Calculated properties

monoclinic Al5As6Ga2P in Cm
functional: r2SCANh
computed largest spacing between adjacent energy levels near the Fermi level: 2.191 eV
computed energy separation between the highest filled and lowest empty states: 2.191 eV

monoclinic AgRbSe2Zn in C2/m, Pb substitutional on Ag (PbAg), 1 in every 6 substituted
functional: r2SCAN+rVV10
computed largest spacing between adjacent energy levels near the Fermi level: 0.866 eV
computed energy separation between the highest filled and lowest empty states: 0.578 eV

thortveitite-type Ge2In2O7 in C2/m, Si substitutional on Ge (SiGe), 25% Si doping
functional: evGW0@PBEsol
computed largest spacing between adjacent energy levels near the Fermi level: 4.376 eV
computed energy separation between the highest filled and lowest empty states: 4.376 eV
experimental value: undoped Ge2In2O7 (C2/m): band gap 4.43 eV

InGa4N5 in Imm2, O substituting for N (next to 2 Ga and 2 In), 1 in 15
functional: HSE06
computed largest spacing between adjacent energy levels near the Fermi level: 1.850 eV
computed energy separation between the highest filled and lowest empty states: 0.000 eV
experimental value: InGa4N5 (alloy, P63mc): band gap 2.66 eV (film, 45 nm, band-edge photoluminescence peak)

Mg2CuInS4 in I-42m, Mn substituting for Cu, 1 in 4
functional: PBEsol
remark: doubtful: the moment doesn't fit the electron count, so bands are partly filled on this k-mesh
computed largest spacing between adjacent energy levels near the Fermi level: 0.838 eV
computed energy separation between the highest filled and lowest empty states: 0.000 eV

palmierite-type Ba3Nb2O8, Ir substitutional on Nb (IrNb), 1 in every 4 substituted
functional: DD-r2SCANH+SOC
computed largest spacing between adjacent energy levels near the Fermi level: 3.983 eV
computed energy separation between the highest filled and lowest empty states: 3.983 eV

CdI2-type Se2Sn, vanadium substitutional on Sn, 11.1% V doping
functional: HSE06+D3(BJ)
computed largest spacing between adjacent energy levels near the Fermi level: 0.735 eV
total spin magnetic moment of the cell: 1.005 Bohr magnetons
maximum local spin moment: 1.915 Bohr magnetons
experimental value: undoped Se2Sn (1T layered hexagonal (trigonal), P-3m1): band gap 1.0 eV (optical absorption)

trigonal As2Na2Th in P-3m1, neutral missing As atom (VAs), calculated in a cell of 45 atoms
functional: r2SCAN0
computed largest spacing between adjacent energy levels near the Fermi level: 0.924 eV
total spin magnetic moment of the cell: 1 Bohr magnetons
maximum local spin moment: 0.054 Bohr magnetons